Computed values

GW (G0W0@PBE) gives trigonal ScCu2GaO4 [P-3m1, no. 164] a computed energy gap of 2.0 eV.
DFT-PBEsol predicts that orthorhombic InGaAlP3 [Imm2, no. 44] has a lowest ω_opt(Γ) (< 0 if imaginary) of 74.06 cm⁻¹, a mean high-frequency relative permittivity of 10.05 and a long-wavelength refractive index n_∞ averaged over polarisation directions of 3.170.
DFT-PBEsol predicts that monoclinic TaMo3S6Se2 [Pm, no. 6] ((001) biaxial strain, ε = -2%) (remark: doubtful) has a DOS within ~0.4 eV of E_F of 0.275 states/eV per atom.
HSE06@PBE predicts that an atomically thin sheet of PbBr2 (both in-plane lattice constants changed by +4.8%) has an electron affinity of 4.1 eV.
DFT-PBE predicts that La3VIn4 [Cmcm] has a lattice constant a of 10.31 angstrom, a unit-cell parameter b of 8.193 angstrom and a c lattice constant of 10.93 angstrom.
DFT-PBE gives trigonal Ge3Si [P3m1, no. 156] a cell volume per atom of 23 Å³/atom.
rev-vdW-DF2 gives rhombohedral Sn5C4Ge [R3m, no. 160] a density of 6.269 g/cc, an average nearest-neighbor distance of 2.153 angstrom, a lattice constant a of 3.263 angstrom, a c lattice constant of 61.54 angstrom and an average Sn-site bond length (first coordination sphere) of 2.792 angstrom.
GW (G0W0@LDA) gives B1 RbBr a computed energy gap of 6.7 eV. As measured, it has an optical gap of 6.6 eV (lowest absorption peak).
PBE0 gives AlIn5PAs5 [Pm] a computed min. direct gap of 1.434 eV.
PET-OMat-S (machine-learned potential) predicts that monoclinic K6S2HCl [C2, no. 5] (remark: without LO-TO splitting) has a top zone-centre optical mode of 664 cm⁻¹.
PET-OMat-S (machine-learned potential) predicts that trigonal NbWAl10 [P312, no. 149] has a K_0 of 110 GPa.
DFT-PBE gives TiIrO3 [R-3] a density of 8.740 g/cc, an average nearest-neighbor distance of 2.011 angstrom, a lattice constant a of 5.258 angstrom, a c lattice constant of 13.72 angstrom and a mean distance between the iridium site and the 6 closest atoms of 2.101 angstrom.